Simulation summary

moissanite-6H (silicon carbide), +3% uniaxial strain along [0001] by Tersoff (force field) → energy relative to the unstrained cell 15.11 meV/atom, uniaxial stress, positive in tension 15.70 GPa
wurtzite boron phosphide (P6_3mc) by DFT (LDA) → hole mass (harmonic mean over directions) 0.371 m_e
antifluorite lithium telluride, +2.4% uniaxial strain along [111], other dimensions held by vdW-DF → mean electron effective mass 0.27 electron masses
AlB2-type NbB2 (P6/mmm) by DFT-r2SCAN → density of states within about 0.2 eV of the Fermi level 0.331 states/eV per atom, mean Fermi velocity 8.470 10⁵ m/s
PdNiSi4 (R-3m) by PET-OMat-S (machine-learned potential) → elastic constant C44 27.83 GPa, Poisson's ratio (Hill average) 0.388, longitudinal speed of sound in a polycrystal 5.815 km/s, transverse speed of sound in a polycrystal 2.489 km/s, elastic Debye temperature 340.8 K
rhombohedral ordered Ga0.5Al0.5N (R-3m) by PBEsol on HSE06 bands with spin–orbit coupling → hole mobility at 300 K (in the basal plane) 40.29 cm²/(V s), hole mobility at 300 K (along c) 45.71 cm²/(V s), hole mobility at 300 K (in the strained plane, on average) 43.00 cm²/(V s), hole mobility at 300 K (normal to the strained plane) 40.29 cm²/(V s) [measured: Ga0.5Al0.5N (alloy, wurtzite, P63mc): hole mobility = 2.7 cm²/(V s) (film, 2.2e+17 carriers per cm³, p-type, Mg-doped, on AlN/sapphire template)]
trigonal ordered ZnS0.5Se0.5 (P3m1), -0.8% biaxial strain in the (0001) plane by Stillinger-Weber (force field) → volume 21 Å³ per atom
tetragonal PtCu2 (I4/mmm) by DFT-r2SCAN → density of states within about 0.2 eV of the Fermi level 0.343 states/eV per atom, mean Fermi velocity 8.450 10⁵ m/s, Drude plasma energy (mean over directions) 7.242 eV, Drude plasma energy (in the basal plane) 7.472 eV, Drude plasma energy (along c) 6.760 eV, resistivity times mean free path, ρλ (mean over directions) 8.188 10⁻¹⁶ Ω m²
cubic Ba2Cl3F (Pn-3m) by DFT-PBEsol → density 3.819 g/cm³, mean distance to the nearest neighbour 3.045 Å, lattice constant a 7.033 Å, mean distance from F to its 4 nearest neighbours 3.045 Å, mean distance from Cl to its 4 nearest neighbours 3.045 Å
trigonal ordered Ge0.25Si0.75 (P3m1), -1.5% uniaxial strain along [0001], other dimensions held by Tersoff (force field) → energy relative to the unstrained cell 2.706 meV/atom, uniaxial stress, positive in tension -2.825 GPa
hexagonal lanthanum oxysulfide, +3% biaxial strain in the (0001) plane by PET-OMAD-S+D3(BJ) (machine-learned potential) → volume 20 Å³ per atom [measured: unstrained La2O2S (P-3m1): volume = 19.70 Å³/atom (diffraction)]
tetragonal InAl2P2Sb (I-4m2) by rSCAN → calculated smallest direct gap 1.318 eV
β-sodium azide, +1% uniaxial strain along [0001] by DFT-r2SCAN → hole mass (harmonic mean over directions) 2.135 m_e, energy relative to the unstrained cell 0.452 meV/atom, uniaxial stress, positive in tension 0.909 GPa
hexagonal diamond silicon, +1.5% uniaxial strain along [11-20], other dimensions held by GW (G0W0 from PBE) → calculated band gap 0.8 eV [measured: unstrained Si (4-layer polytype, P63/mmc): band gap = 1.2 eV (optical transmission)]
inverse perovskite Sr3NSb, +2.4% biaxial strain in the (111) plane, other dimensions held by DFT (LDA) → energy relative to the unstrained cell 12.26 meV/atom, mean in-plane stress, positive in tension 2.969 GPa
α-Zr (P63/mmc), +1% biaxial strain in the (0001) plane by DFT-PBEsol → resistivity times mean free path, ρλ (in the basal plane) 15.06 10⁻¹⁶ Ω m², resistivity times mean free path, ρλ (along c) 10.10 10⁻¹⁶ Ω m², energy relative to the unstrained cell 2.322 meV/atom, mean in-plane stress, positive in tension 1.526 GPa